Simulation summary

Formula	Space group	System	Method	Average volume per atom [A^3/atom]	expt.
Rh2MnIn	Fm-3m	-	r²SCAN	15.3	-
Ag2SeO4	P31m	-	rev-vdW-DF2	22.1	Ag2SeO4 (Fddd): volume 14.60 Å³/atom (diffraction)
Ge$_{4}$Te$_{2}$IBr$_{3}$	R3m	-	r2SCAN+rVV10	29.0	-
CeLi$_{2}$Br$_{2}$Cl$_{4}$	C2/m	spin polarization neglected	r2SCAN+rVV10	24.6	-
BaSiN$_{2}$	P4$_{1}$2$_{1}$2	-	r²SCAN	14.7	BaSiN2 (Cmce): volume 15.09 Å³/atom (150 K, diffraction)
Nb$_{2}$PH$_{2}$	P-3m1	-	r²SCAN	11.4	-
InCdRh$_{3}$Lu	P3m1	-	PBE	17.4	-
SrBiTe2Br	P3m1	-	HSE06+D3	34.4	-